Calculated properties

Q: What does LAK give for Tl2NbO3F (I4mm)?
A: The volume is 17.6 Å³/atom.

Q: What does r2SCAN give for MnZnCd2In3 (C2/m)?
A: The volume is 22.3 Å³/atom.

Task: estimate the PET-MAD-S 1.6 (machine-learned potential) result for ScZr2In3 (#65).
Answer: volume 21.9 Å³/atom

Q: What does r²SCAN+D3(BJ) give for C20H16 (#2) (P = 3 GPa) (remark: doubtful: the cell isn't fully relaxed)?
A: The volume is 7.8 Å³/atom.
In the lab, C20H16 (P-1) at ambient pressure shows a volume of 9.36 Å³/atom (143 K, diffraction).